Calculated properties

crystal; space group; system; observed; theory; remark; calculated band gap [eV]
hexagonal AuKI₂; P6₃/mmc, No. 194; -; -; rMGGAC; -; 4.07
trigonal IrLiTe₂; P3̄m1, No. 164; -; -; B1WC; -; 0.67
tetragonal PtNb₇; I4/mmm, No. 139; -; -; DFT (LDA); -; 0.00
tetragonal CuCaSr₂; P4mm, No. 99; on the lattice of Sr2CaAu; -; HISS; -; 0.00
AlLa2Y; I-4m2; -; -; DFT-HSE06; -; 0.00
monoclinic Al₂In₂N₃P; Cm, No. 8; -; -; DFT-HSE06; -; 0.59
cubic NbAlPb₂O₆; Fm3̄m, No. 225; +1.2% shear strain between [001] and [110]; -; DFT-HSE06; -; 3.55
trigonal GaInBP₃; P3m1, No. 156; +1% biaxial strain in the (0001) plane; -; MN15; -; 2.45
orthorhombic SnBaO₃; Pnma, No. 62; -; SnBaO3 (perovskite, Pm-3m): band gap = 3.1 eV; DFT-HSE06; doubtful: it relaxed to a cell whose proportions differ from the given one's by over 8%; 3.97
monoclinic In₂Ag₂SeS₃; C2, No. 5; +1% biaxial strain in the (001) plane; -; GW (G0W0@PBE); -; 0.99
triclinic Al₂Te₂BrI; P1, No. 1; -; -; evGW0@r2SCAN; -; 3.39
hexagonal Ga₃RuSc₃Ge₂; P6̄2m, No. 189; -; -; DFT-r2SCAN; -; 0.00
Hf2SnSTe5; Cm; -; -; N12-SX; -; 0.00
ZrGeO4; Cmmm; +0.8% biaxial strain in the (010) plane; -; DFT-r2SCAN; -; 1.84
WMo2Pt; Ama2; on the lattice of TiMo2Pt; -; OFR2; -; 0.00
triclinic NiO₂F₂; P1̄, No. 2; +1.2% uniaxial strain along [010]; -; DFT-HSE06; -; 2.15
monoclinic BiInTe₂; C2/m, No. 12; -; -; DFT (LDA); -; 0.00
tetragonal MgCs₂H₄; I4/mmm, No. 139; -2.4% biaxial strain in the (100) plane; -; LDA (VWN); -; 2.68
Li2PbGeCl6; R3; -; -; HISS; -; 5.20
hexagonal Ga₃NiRh₂Zr₃; P6̄2m, No. 189; -; -; DFT-HSE06; -; 0.00
cubic AgLuMg₂; F4̄3m, No. 216; -; -; vdW-DF-C09; -; 0.00
tetragonal Al₄RuY₅; P4/mmm, No. 123; on the lattice of Sc5RuAl4; -; DFT-r2SCAN; -; 0.00
orthorhombic AgLaMgSiGe; C222₁, No. 20; -; -; DFT-HSE06; -; 0.00
wurtzite ZnTe; -; +3% biaxial strain in the (11-20) plane, other dimensions held; ZnTe (P63mc): band gap = 2.3 eV (nanostructure, micro-photoluminescence of single nanowires at room temperature); DFT-HSE06; -; 1.77
rhombohedral Al₃Ga₂N₅; R3m, No. 160; at 4 GPa; Al0.6Ga0.4N (alloy, wurtzite, P63mc): band gap = 4.72 eV (film, 295 K, optical transmission); LAK; -; 3.95
orthorhombic InScN₂; Pmm2, No. 25; -; -; DFT-HSE06; -; 2.51
orthorhombic Cd₄STe₃; Amm2, No. 38; -; -; AK13; -; 1.54
hexagonal AgCaSb; P6₃mc, No. 186; -; -; SCAN+rVV10; -; 0.21
orthorhombic Al₃InBa; F222, No. 22; -; -; DFT-r2SCAN; -; 0.00
GaAl4P2As3; I-4m2; +1.5% uniaxial strain along [110]; -; DFT-r2SCAN; -; 1.77
monoclinic AuAgY₂S₄; Pm, No. 6; -; -; evGW0@r2SCAN; -; 2.52
rhombohedral HgZn₄Te₅; R3m, No. 160; -; -; PBEsol0+SOC; -; 1.66